Simulation summary

## trigonal B₈Cd₂PbZr₅ in P3m1
r²SCAN results
atomic volume: 13.7 Å^3/atom

## triclinic CuHfHgNaO₄ in P-1, Ni atom occupying a Cu lattice site
r2SCAN, against HSE06's band edges results
donor level below the CBM: 1.54 eV
classical carrier capture barrier ΔEb: 0.00 eV
peak position of the acceptor luminescence band: 0.00 eV

## cubic Ir₇Mg₄Si₆ in Im-3m
r²SCAN results
K0: 189 GPa

## orthorhombic AsBiO₃ in P2₁2₁2₁
r²SCAN results
K0: 42 GPa

## triclinic Ba₂₄ClIn₁₆P₃₁ in P1
r²SCAN results
atomic volume: 30.6 Å^3/atom

## tetragonal Cr₂F₁₂KTl₃V₂ in P-4m2
r²SCAN results
calculated density: 6.09 g/cm³
decomposition energy (negative if stable): 56 meV per atom
E_coh: 4.34 eV/atom

## monoclinic AsNb₆S₆Se in Pm
r²SCAN results
E_form: -1.18 eV/atom

## (130)-oriented orthorhombic CdHg₂S₂Se surface in Imm2
r²SCAN results
specific surface energy: 0.29 J m⁻²

## triclinic CaGe₂O₅
r²SCAN results
shear modulus μ: 65 GPa
Young's modulus: 169 GPa

## tetragonal Al₁₃Hf₂Ti₅ in P4/mmm
r²SCAN results
remark: the magnetic order is undecided
maximum local magnetic moment: 0.47 μB
magnetic polarization J: 0.04 T
modulus of the electron spin polarization P(EF): 3 %
energetic preference for ferromagnetism over the lowest-lying alternative ordering: 1 meV per magnetic atom

## monoclinic AlB₂BiO₆ in C2/c, neutral vacancy on the O sublattice
r²SCAN results
change in total supercell magnetisation on introducing a vacancy: 0.00 μB

## tetragonal GeHf₃O₈ in I-42m
HSE06 results
atomic volume: 10.8 Å^3/atom

## Be4BO4N in R3m
r²SCAN results
magnetic moment per atom: 0.00 Bohr magnetons per atom

## rhombohedral AlGaGe₂Se₂ in R3m
r2SCAN+rVV10 results
K0: 38 GPa

## cubic GeNSc₃ in Pm-3m
r²SCAN results
calculated density: 4.48 g/cm³
decomposition energy (negative if stable): 85 meV per atom
E_coh: 5.44 eV/atom
DOS(EF): 0.56 per eV per atom

## orthorhombic As₂C₅Hf₄Ti₄ in Pmma
r²SCAN results
atomic volume: 13.7 Å^3/atom

## (10-13)-oriented hexagonal AlPt₂Y surface in P6₃/mmc
r²SCAN results
E_vac − EF: 3.85 eV

## (001)-oriented tetragonal AgRbTe surface in P4/nmm
HSE06, as a correction to r2SCAN+rVV10 results
ionization energy (HSE06): 2.41 eV
HSE06 electron affinity of the most stable surface: 0.68 eV

## rhombohedral LiSbO₃ (lithium antimonate) in R3c, (11-20) slab, against: InP
HSE06, as a correction to r2SCAN+rVV10 results
remark: about 1.4 eV less on a face of like energy
ionization energy (HSE06): 9.45 eV
EA (HSE06): 5.65 eV

## tetragonal Ba₂O₉Ti₅ in P4/mmm
r²SCAN results
K0: 185 GPa

## Y6Hf12Ga4N9 in P-1
r²SCAN results
E_form: -1.35 eV/atom

## cubic C₃₃Si₃₁ in P-43m, ion: Cu, by: interstitial, directions: 1
a search for hops corrected in HSE06 (with a learned potential, which alone relaxed some or all structures) results
remark: here with no correction for the supercell's size
copper interstitial migration energy along the most favorable pathway (HSE06): 2.08 eV

## Ba7EuZr2Ti6O24 in R3m
r²SCAN results
remark: the magnetic order is undecided
maximum local magnetic moment: 6.71 μB
magnetic polarization J: 0.15 T
energetic preference for ferromagnetism over the lowest-lying alternative ordering: 0.0 meV per magnetic atom

## wurtzite cadmium sulfide in P6₃mc
HSE06+D3 results
atomic volume: 24.5 Å^3/atom
measured: volume 25.12 Å³/atom (diffraction)

## tetragonal CaN₂ (calcium diazenide) in I4/mmm
r²SCAN results
E_form: -0.65 eV/atom

## triclinic F₄N₂O₅S₂ in P1
r2SCAN+rVV10 results
K0: 10 GPa

## monoclinic As₂GeO₅ in P2₁
r²SCAN results
K0: 13 GPa

## orthorhombic Al₂MgTe₄ in Pna2₁
HSE06 results
calculated smallest direct gap: 2.48 eV
bandgap calculated with spin–orbit coupling (SOC): 2.25 eV

## (-112)-oriented triclinic La₂Mg₂O₁₂SbSr₂Ta surface in P1
r²SCAN results
specific surface energy: 1.49 J m⁻²

## orthorhombic GaGe₅KNi₃₄Zn₂₃ in Cmmm
r²SCAN results
atomic volume: 11.9 Å^3/atom

## BSe in R3m
vdW-DF-cx results
magnetic moment per atom: 0.00 Bohr magnetons per atom

## Hf2Ni2AlSb in I-42d
r²SCAN results
magnetic moment per atom: 0.00 Bohr magnetons per atom